Calculated properties

With DFT (PBE), we obtain for cubic BaSrNb2O6 (Fm-3m) a ΔHf of -2.84 eV/atom.
With PBE+D3(BJ), we obtain for ZrCl4 (P2/c) a lattice parameter a of 6.333 Å, a unit-cell parameter b of 7.416 Å, a length of lattice vector c of 6.212 Å, a calculated density of 2.800 g/cm3, an average nearest-neighbor distance of 2.395 Å and an interaxial angle β in the conventional cell of 108.7 degrees. Experimentally, it has a = 6.361, b = 7.407, c = 6.256 Å (X-ray diffraction, on the paper's own axes) and a density of 2.8 g/cm³ (298 K).